[revPBE+D3] AlB2-type B2Sc (P6/mmm): elastic constant C33 = 399 GPa, elastic constant C44 = 209 GPa, elastic constant C66 = 245 GPa
[GGA-PBEsol] fluorite-type LaH2 (Fm-3m): formation energy = -0.68 eV/atom; vs expt.: formation enthalpy = -48.3 kcal/mol (298 K)
[revPBE+D3] Ga4SnSe7 (Pc) (remark: D3 may have made this false): calculated least direct gap = 1.86 eV; vs expt.: band gap = 2.55 eV (monoclinic, single crystal)
[r2SCAN0] V2AlC MAX phase (P63/mmc): elastic constant C33 = 358 GPa, elastic constant C44 = 164 GPa, elastic constant C66 = 140 GPa
[optB86b-vdW] MoO7SeZn2 (P21): formation energy = -1.58 eV/atom
[MS2] rutile-type F2Zn: bulk modulus = 115 GPa; vs expt.: bulk modulus = 105.15 GPa (rutile, 296 K, adiabatic, Hill average from single-crystal elastic constants, ultrasonic pulse)
[RPA] Hf2SnC MAX phase (P63/mmc), on the r2SCAN structure: bulk modulus = 153 GPa; vs expt.: bulk modulus = 169 GPa (211 MAX phase, hexagonal, powder, 300 K, high-pressure energy-dispersive XRD in DAC)
[r2SCAN+D4] AsCNb2 MAX phase (P63/mmc): bulk modulus = 220 GPa; vs expt.: bulk modulus = 224 GPa (MAX phase)
[HSE06, corrected for spin-orbit coupling] Ba5Ta4O15 (P-3m1): calculated least direct gap = 4.56 eV
[HSE] LuN (Fm-3m): volume = 13.6 Å³/atom; vs expt.: volume = 13.53 Å³/atom (diffraction)
[optB88-vdW] P12PrRu4 (Im-3): elastic constant C33 = 289 GPa, elastic constant C44 = 100 GPa, elastic constant C66 = 100 GPa
[BLYP] type-I clathrate Au3Ba4Ge20: volume = 26.3 Å³/atom; vs expt.: volume = 23.32 Å³/atom (diffraction)
[HSEsol] CaO5SiSn (C2/c) (remark: of the electrons alone, at long wavelengths): refractive index = 1.77, birefringence = 0.0447; vs expt.: refractive index = 1.784 (malayaite, at 589 nm, single value given for biaxial mineral)
[r2SCANh] pyrochlore O7Ti2Yb2: bulk modulus = 214 GPa; vs expt.: bulk modulus = 219 GPa (high-pressure X-ray diffraction)
[B3LYP] cubic perovskite CsCaCl3 (Pm-3m), on the r2SCAN+rVV10 structure: calculated least direct gap = 7.40 eV
[revPBE] monoclinic O2W: spin moment of W = 0.00 μB
[PBEsol, at 300 K with vibrations, on the crystal relaxed again in that] cubic Laves phase Al2Gd: volume = 20.3 Å³/atom
[PBE+U] Ni3TeO6 (R3): net magnetic moment = 0.20 μB/atom
[r²SCAN] galena (PbS) (Fm-3m): lattice constant a = 5.980 Å; vs expt.: a = 5.94 Å (300 K)
[revTPSS] I6Pb5S2 (C2/m): volume = 36.6 Å³/atom; vs expt.: volume = 35.26 Å³/atom (diffraction)
[BLYP] zincospiroffite (O8Te3Zn2) (remark: it relaxed far from the starting structure): lattice constant a = 14.537 Å, lattice constant b = 5.178 Å, lattice constant c = 12.783 Å, cell angle β = 101.30 degrees; vs expt.: a = 12.681, b = 5.2, c = 11.786 Å (single crystal, single-crystal X-ray diffraction, on the paper's own axes)
[optB86b-vdW] EuGa2Se4 (Fddd): volume = 25.9 Å³/atom; vs expt.: volume = 26.18 Å³/atom (diffraction)
[PBE0] SbSeI (Pnma) (remark: the highest polar mode's): TO phonon at Γ = 232 cm⁻¹
[r2SCANh] B20 CrSi: spin moment of Cr = 2.75 μB